crystal & space group & case & method & remark & result & expt. \\
\hline
Au2S & Pn-3m & +1.6% uniaxial strain along [111], other dimensions held & WC & doubtful: the result may owe much to the strain of another method's geometry & calculated smallest direct gap 1.707 eV & - \\
AuKO2 & Cmcm & (001)-plane biaxial strain: +1.5% & DSH & - & calculated smallest direct gap 5.830 eV & - \\
Tl2LaAcSe2S2 & P2/m & - & DFT-HSE06 & - & calculated smallest direct gap 2.683 eV & - \\
GaZn2CuS4 & I-4 & - & PBEsol+U & - & calculated smallest direct gap 1.721 eV & - \\
ScNaSe2 & I-42d & - & DD-r2SCANH & - & calculated smallest direct gap 4.505 eV & - \\
Al3Ga2P2As3 & R3m & using the In2Al3P2As3 cell parameters & HLE17 & - & calculated smallest direct gap 1.038 eV & - \\
TeBiBr & P3m1 & - & rev-vdW-DF2 & - & calculated smallest direct gap 1.063 eV & smallest direct gap 0.5 eV (295 K, absorption edge) \\
Cu2GeSSe2 & Cmc21 & - & DFT-HSE06 & - & calculated smallest direct gap 1.123 eV & - \\
GeS2 & Pnnm & - & DFT-HSE06 & - & calculated smallest direct gap 1.229 eV & - \\
TiGeO4 & I-4m2 & -3% biaxial strain in the (001) plane & DFT-PBEsol & - & calculated smallest direct gap 2.764 eV & - \\
Sn2AgCuSc2S6 & Cm & under uniaxial strain of +2% in the [100] direction, other dimensions fixed & DFT-PBEsol & - & calculated smallest direct gap 1.079 eV & - \\
GaInCdSe2Te2 & C2 & P = 4 GPa & r2SCAN+SOC & - & calculated smallest direct gap 1.404 eV & - \\
Cd3MgSeTe2S & Pm & - & TASK & - & calculated smallest direct gap 1.681 eV & - \\
Sn3SSe5 & R3 & +1.2% shear strain between [1-100] and [11-20] & rVV10 & - & calculated smallest direct gap 0.432 eV & unstrained Sn3SSe5 (alloy, P-3m1): optical gap 1.41 eV (300 K, piezoreflectance) \\
Bi2RbNaSe4 & C2 & - & r2SCAN+D3(BJ)-ATM & - & calculated smallest direct gap 1.615 eV & - \\
hexagonal CrSi2 & - & - & DD-r2SCANH & - & calculated smallest direct gap 1.040 eV & smallest direct gap 0.67 eV (optical absorption) \\
AlBN2 & Pmn21 & (100)-plane biaxial strain: +1% & GLLB-SC & - & calculated smallest direct gap 7.115 eV & - \\
AlN & P42/mnm & (110)-plane biaxial strain: +2% & DFT-r2SCAN & - & calculated smallest direct gap 4.271 eV & AlN (F-43m): smallest direct gap 5.93 eV (film, spectroscopic ellipsometry) \\
chalcopyrite BeSnAs2 & I-42d & - & HISS & - & calculated smallest direct gap 1.783 eV & - \\
Cs2SbOF5 & I4mm & - & evGW0@r2SCAN & - & calculated smallest direct gap 7.269 eV & - \\
Ge2Si & I41/amd & +2% biaxial strain in the (110) plane & DFT-HSE06 & - & calculated smallest direct gap 1.045 eV & - \\
3C-SiC & - & (111)-plane biaxial strain: +1.5% & WC & - & calculated smallest direct gap 4.310 eV & unstrained SiC (cubic, F-43m): smallest direct gap 6.0 eV (300 K) \\
ZnMgS2 & I-42d & uniaxial strain ε = +3% along [110] & DFT-HSE06 & - & calculated smallest direct gap 3.762 eV; energy relative to the unstrained cell 4.021 meV/atom; uniaxial stress, positive in tension 2.002 GPa & - \\
Ca4SSe3 & P4/mmm & using the Sr4SSe3 cell parameters & DFT-HSE06 & - & calculated smallest direct gap 3.421 eV & - \\
GaAl2N3 & Immm & at 2 GPa & DFT-HSE06 & - & calculated smallest direct gap 4.344 eV & GaAl2N3 (alloy, P63mc): band gap 4.87 eV (film, optical transmittance and reflectance) \\
Al3NPAs & Imm2 & (001)-plane biaxial strain: -2% & vdW-DF3-opt2 & doubtful: the gap is so narrow that the bands may be crossed or inverted & calculated smallest direct gap 0.133 eV & - \\
KGaTe2 & I-42d & - & r2SCAN0 & - & calculated smallest direct gap 3.122 eV & - \\
Zn3MgSe3Te & Amm2 & (001)-plane biaxial strain: +3% & DD-r2SCANH & - & calculated smallest direct gap 2.615 eV & - \\
AgCuHgGeSe4 & I-4 & - & DFT-HSE06 & - & calculated smallest direct gap 0.432 eV & - \\
Sr3PbS4 & P4/mmm & - & DFT-HSE06 & - & calculated smallest direct gap 1.967 eV & - \\
Ag2CaSiSTe3 & Cm & - & DFT-r2SCAN & - & calculated smallest direct gap 1.778 eV & - \\
Cs3TlF4 & R3m & -2% biaxial strain in the (0001) plane & GW (G0W0 from r2SCAN) & - & calculated smallest direct gap 7.231 eV & - \\